Calculated properties

Compound  Symmetry  Case  Theory  Result  measured
rhombohedral BiAlO3  R3c  -  DFT-PBEsol  calculated smallest direct gap 2.899 eV  -
CuPt-ordered Ga0.5Al0.5As  -  -  PET-OMAD-S (machine-learned potential)  bulk modulus 60 GPa  -
rock-salt BaS  Fm-3m  at 1.5 GPa  PET-OMat-S (machine-learned potential)  volume 32.5 Å³/atom  BaS (Fm-3m) at ambient pressure: volume = 32.58 Å³/atom (diffraction)
SiWO5  I4mm  at 15 gigapascals  PET-OMat-S (machine-learned potential)  volume 13.9 Å³/atom  -